GGA-PBE run on HfZr4O10 (R-3m) finished: electron effective mass = 0.89 m0
PBE0@PBE run on PtPdS4, two-dimensional crystal, both in-plane lattice constants changed by +3% finished: calculated band gap = 2.19 eV
PET-OMAD-S (machine-learned potential) run on YAlGa2N4 (#82), +0.8% strain applied along the [001] axis finished: volume per atom = 12.6 Å3/atom
MACE-MPA-0 (machine-learned potential) run on KNaVF6 (#216), -1% equibiaxial strain in (001) finished: strain energy per atom = 0.651 meV atom⁻¹, average in-plane stress (tensile positive) = -0.635 GPa
LDA run on Re2Cr (#164) finished: calculated band gap = 0.00 eV
GGA-PBE run on Li2GeO3 (lithium metagermanate) (#36), +1% equibiaxial strain in (010) finished: calculated band gap = 3.59 eV [measured: unstrained Li2GeO3 (Cmc21): optical gap 6.0 eV]
GGA-PBEsol run on Fe2TeSe (P-6m2), at 3 GPa finished: magnetic moment = 0.71 μ_B/atom
LDA+U run on TiVO4 (Pc), +1.5% uniaxial strain along [001], other dimensions held finished: maximum local spin moment = 1.015 μ_B
SevenNet-l3i5 (machine-learned potential) run on Ti3InO6 (#146) finished: G_H = 46.01 GPa, Young's modulus E in the Hill approximation = 122.1 GPa, elastic modulus C11 = 202.5 GPa, elastic modulus C12 = 97.14 GPa, elastic modulus C13 = 78.74 GPa, elastic modulus C33 = 156.9 GPa
vdW-DF2 run on PtWSe4 (#10) finished: electronic density of states near the Fermi level (within about 0.2 eV) = 0.591 states/eV per atom
PW91 run on cubic SrVO3 (Pm-3m), -1.5% biaxial strain in the (110) plane (remark: doubtful) finished: magnetic moment = 0.08 μ_B/atom
MACE-MPA-0 (machine-learned potential) run on ordered Ta0.5Nb0.5Co2 (#216) finished: lowest q = 0 optical phonon frequency ν_opt (minus sign if imaginary) = 72.10 cm-1
PET-OMat-S (machine-learned potential) run on In2GaAlN4 (#8), -1% strain applied along the [100] axis finished: strain energy per atom = 0.838 meV atom⁻¹, uniaxial stress (+ tensile, − compressive) = -1.996 GPa
PBE+D3(BJ) run on InTe (indium monotelluride) (#194), in the InSe lattice (remark: doubtful) finished: elastic modulus C44 = 14.94 GPa, Poisson's ratio (Hill) = 0.354
r²SCAN run on Hf2ZrTiO8 (#160) finished: electron effective mass = 2.78 m0
PBE0@PBE run on NaBiSn2O6 (#99), at p = 1.5 GPa finished: calculated minimum direct band gap = 4.542 eV
GGA-PBE run on wurtzite aluminum antimonide, +3% shear deformation between [11-20] and [0001] (remark: without LO-TO splitting) finished: highest phonon wavenumber at q = 0 (without LO–TO splitting) = 311 cm-1 [measured: unstrained AlSb (F-43m): highest zone-centre phonon 319 cm⁻¹ (infrared reststrahlen reflectivity)]
GGA-PBE run on Rb5CuSe3 (#189), +1% equibiaxial strain in (11-20) finished: lowest q = 0 optical phonon frequency ν_opt (minus sign if imaginary) = 25.91 cm-1
SCC-DFTB (tight binding) run on hexagonal diamond silicon (#194), -1% equibiaxial strain in (10-10) (remark: without LO-TO splitting) finished: highest phonon wavenumber at q = 0 (without LO–TO splitting) = 512 cm-1 [measured: unstrained Si (4-layer polytype, P63/mmc): highest zone-centre phonon 516 cm⁻¹ (powder, Raman at room temperature)]
optB88-vdW run on Mn2Sb2O5 (P-3m1), at 1.5 GPa finished: maximum local spin moment = 4.507 μ_B
GGA-PBEsol run on CaIn2Si2 (P4mm), +3% biaxial strain in the (001) plane, other dimensions held finished: strain energy per atom = 14.94 meV atom⁻¹, average in-plane stress (tensile positive) = 2.959 GPa
MACE-MPA-0+D3(BJ) (machine-learned potential) run on NaLiY2S4 (#1), P1 atomic arrangement finished: G_H = 36.82 GPa, Young's modulus E in the Hill approximation = 90.81 GPa, maximum phonon frequency at Γ (simulation cell) = 329.9 cm-1, energy relative to the C2/m ordering = 26.30 meV atom⁻¹, Poisson's ratio (Hill) = 0.233, longitudinal wave speed c_L in a polycrystal = 5.595 km/s
RPBE run on double perovskite BYNO, +0.75% equibiaxial strain in (110) finished: calculated band gap = 3.02 eV [measured: unstrained Ba2YNbO6 (Fm-3m): band gap 3.8 eV (powder, diffuse reflectance)]
GGA-PBEsol run on ordered ZnS0.5Se0.5 (#8) finished: volume per atom = 20.8 Å3/atom
vdW-DF-cx run on MgTiO3 (magnesium titanate) (#167), at p = 12 GPa finished: calculated band gap = 2.47 eV [measured: MgTiO3 (geikielite, R-3) at ambient pressure: band gap 3.7 eV]
GGA-PBE run on WZrS2Te2 (#187), (0001) biaxial strain, ε_∥ = +1.5%, ε_⊥ = 0 finished: electronic density of states near the Fermi level (within about 0.2 eV) = 0.487 states/eV per atom
LDA run on Sc2Ge2Te5 (#164), +2.4% strain applied along the [11-20] axis finished: calculated minimum direct band gap = 0.713 eV
LDA run on Mg2SnSiO6 (R3) finished: hole effective mass (harmonic mean over directions) = 2.034 m0
GGA-PBEsol run on InCl3 (indium(III) chloride), two-dimensional crystal (remark: without LO-TO splitting) finished: highest phonon wavenumber at q = 0 (without LO–TO splitting) = 295 cm-1
GGA-PBEsol run on LaFeO3 (lanthanum ferrite) (#221) finished: electronic density of states near the Fermi level (within about 0.2 eV) = 0.482 states/eV per atom, spin polarization near the Fermi level = -63.77 %, maximum local spin moment = 2.418 μ_B [measured: LaFeO3 (orthorhombic perovskite, Pnma): ordered moment 3.9 μB (for Fe)]
r²SCAN run on ordered Ta0.5Nb0.5N (#25) (remark: doubtful: it includes the strain energy of another functional's geometry) finished: formation energy per atom = -1.30 eV/atom
LDA run on Pb2BiTaO6 (#123) finished: D(E_F) = 0.199 states/eV per atom